We ran rVV10 on Mn2PbI6 [C2/m] (remark: without LO-TO splitting) and found that its highest-frequency Γ mode without LO–TO splitting is 152 cm⁻¹.
When RhNaS2 [P-3m1] is calculated with DFT (PBEsol), the hole effective mass (harmonic mean over directions) is 1.283 mₑ, the G_Hill is 37.21 GPa, the VRH Young's modulus is 95.51 GPa, the elastic stiffness constant C11 is 153.7 GPa and the elastic stiffness constant C12 is 57.14 GPa.
We ran r2SCAN+rVV10 on Co substituting for Ag (site 1 of 2) in Ag2BeSiSe4 [I-4] (1 in 10) and found that its total magnetic moment per cell is 2 μB and its largest atomic spin magnetic moment is 1.901 μB.
When Ni4Mo(100) surface [I4/m] (5.7 Å film) is calculated with HSE06 hybrid DFT, the calculated energy band gap is 0.00 eV. In experiments on bulk Ni4Mo (I4/m), the band gap is 0 eV (metallic, no gap).
We ran DFT (PBEsol) on PtCuSb(001) surface [Cmce] (12.9 Å film) and found that its D(E) averaged from about 0.2 eV below to about 0.2 eV above EF is 0.507 states/eV per atom.
When a neutral Ru-on-W antisite in IrRu5W2 [I4/mmm] (32-atom cell) is calculated with r2SCAN meta-GGA, the mean outward NN displacement Δr around the defect is -0.021 Å and the maximum displacement of a host atom from its unrelaxed position is 0.025 Å.
We ran r2SCAN meta-GGA on In3Pt2Ca3 [P31m] and found that its unit-cell edge length a is 7.466 Å and its lattice parameter c is 4.038 Å.
When Ga2CuCaSi [C2] is calculated with DFT (PBEsol), the D(E) averaged from about 0.4 eV below to about 0.4 eV above EF is 0.205 states/eV per atom.